Computed values

[MACE-MPA-0 (machine-learned potential)] Mn₂CoSn (space group F4̄3m, cubic), -2% (111) biaxial strain: energy difference ΔE with respect to the unstrained lattice = 10.54 meV per atom, avg. in-plane stress (+ = tension) = -6.353 GPa
[optB86b-vdW] Sc₂ZrGa (space group P4/mmm, tetragonal): electronic density of states near the Fermi level (within about 0.2 eV) = 0.968 states/eV per atom, ⟨vF⟩ = 2.795 10⁵ m/s
[MACE-MPA-0 (machine-learned potential)] Ba6MgZnS8 (space group R32): elastic stiffness coefficient c44 = 19.43 GPa, Poisson's ratio νH in the Hill approximation = 0.271, polycrystalline longitudinal elastic wave velocity vl = 4.022 km/s, polycrystalline shear wave velocity = 2.256 km/s, Debye temperature derived from elastic moduli = 239.6 K
[SCAN+rVV10] CdSnGeO₄ (space group Pmc2₁, orthorhombic): cell volume per atom = 13.0 Å³ per atom
[DFT-r2SCAN] Hf2GeN (space group P63/mmc), +2.4% biaxial strain in the (0001) plane: calculated energy gap = 0.00 eV
[DFT-r2SCAN] Mg₄LiAg₂ (space group R3̄m, rhombohedral), in the Mg₄PdAg₂ lattice: electron-phonon resistivity at 300 K = 6.2 uOhm cm
[HSE06+D3(BJ)] InSiTe₂S (space group C2, monoclinic), under an applied pressure of 2 GPa: cell volume per atom = 25.1 Å³ per atom
[DFT-PBEsol] MnCdZnO3 (space group P-3m1) (remark: not the ground state): cell volume per atom = 11.1 Å³ per atom
[HISS] L12 VRh₃, +1.2% uniaxial deformation along [001] (remark: without LO-TO splitting): highest phonon wavenumber at q = 0 (without LO–TO splitting) = 259 cm^-1
[DFT-r2SCAN] Ti4MoPd3 (space group P4/mmm): ΔHf = -0.45 eV/atom
[DFT-PBEsol] Li₂GeSe₃ (space group Imm2, orthorhombic): ΔHf = -0.75 eV/atom
[DFT-r2SCAN] ordered ZnS₀.₂₅Se₀.₇₅ (space group Cm, monoclinic): ΔHf = -0.87 eV/atom
[DFT-r2SCAN] ZnVO₃ (space group Cmcm, orthorhombic): ΔHf = -2.23 eV/atom
[PET-OMat-S (machine-learned potential)] NaGeCl₃ (space group R3c, rhombohedral), +0.75% (0001) biaxial strain: cell volume per atom = 32.0 Å³ per atom
[DFT (LDA)] 10H-SiC (space group P3m1, trigonal), under an applied pressure of 16 GPa: cell volume per atom = 9.5 Å³ per atom [lab value: SiC (P3m1) at ambient pressure: volume = 10.34 Å³/atom (diffraction)]
[DFT-PBEsol] Cd₃MgSe₂Te₂ (space group P3m1, trigonal): lowest zone-center optical phonon frequency (negative if imaginary) = 24.42 cm^-1, direction-averaged lattice contribution to the thermal conductivity at 300 K = 3.931 W/m-K, basal-plane (⊥ c) lattice thermal conductivity at T = 300 K = 4.140 W/m-K, c-axis κ_lat at 300 K = 3.513 W/m-K, orientation-averaged phonon thermal conductivity at 300 K for isotopically pure material = 3.998 W/m-K